ordered Hf0.25Zr0.5Ti0.25Se2 in P-4m2, #115 was studied in HSE06, where its computed smallest valence-to-conduction band gap at the same k-point equals 0.922 eV.
Within HSE06, a nanosheet of GeS is found to have a computed smallest valence-to-conduction band gap at the same k-point of 1.915 eV.
Within LDA, chalcopyrite CuAlSe2 is found to have a computed smallest valence-to-conduction band gap at the same k-point of 0.994 eV. Experimentally, it has a band gap of 2.67 eV (direct).
high quartz (SiO2) (uniaxially strained by +1% along [0001], zero transverse strain) was studied in PBE, where its computed smallest valence-to-conduction band gap at the same k-point equals 5.671 eV. Experimentally, unstrained SiO2 (P42/mnm) has an optical gap of 8.75 eV (single crystal, 290 K, optical absorption threshold).
Mg2CdGe3O6 in Cm, #8 (pressurized to 6 GPa) was studied in HSE06@PBE, where its computed smallest valence-to-conduction band gap at the same k-point equals 1.848 eV.
fluorite MgF2 was studied in GW (G0W0@PBE), where its computed smallest valence-to-conduction band gap at the same k-point equals 10.74 eV. Experiment gives MgF2 (P42/mnm) a band gap of 12.2 eV.
PbZrO3 in I4/mcm, #140 was studied in optB86b-vdW, where its computed smallest valence-to-conduction band gap at the same k-point equals 2.330 eV.
A sheet of Mg2SnBr6 (-1.6% biaxial strain in its plane) was studied in PBEsol, where its computed smallest valence-to-conduction band gap at the same k-point equals 3.170 eV.
Al3InN4 in Pm-3m (-2% uniaxial strain along [110]) was studied in PBE0@PBE, where its computed smallest valence-to-conduction band gap at the same k-point equals 5.399 eV.
CuSbF2Cl2 in Pmn21 was studied in PBEsol0, where its computed smallest valence-to-conduction band gap at the same k-point equals 2.997 eV.
GeZnO2 in P4mm, #99 was studied in rev-vdW-DF2, where its computed smallest valence-to-conduction band gap at the same k-point equals 2.063 eV.
Within GW (G0W0@PBEsol), antifluorite Be2C (uniaxially strained by -2.25% along [111], zero transverse strain) is found to have a computed smallest valence-to-conduction band gap at the same k-point of 5.140 eV.
Within PBE0@PBE, Pb3CdSe4 in C2/m (+1.5% biaxial strain in the (100) plane) is found to have a computed smallest valence-to-conduction band gap at the same k-point of 1.977 eV.
HfGeO4 in Pnc2, #30 was studied in LAK, where its computed smallest valence-to-conduction band gap at the same k-point equals 3.902 eV.
cubic perovskite LaGaO3 was studied in HSE06, where its computed smallest valence-to-conduction band gap at the same k-point equals 4.973 eV. Measurements on LaGaO3 (orthorhombic perovskite, Pnma) find a band gap of 4.4 eV.
ordered Hf0.25Zr0.25Ti0.5O2 in Pmm2, #25 was studied in GW (G0W0@PBEsol), where its computed smallest valence-to-conduction band gap at the same k-point equals 4.012 eV.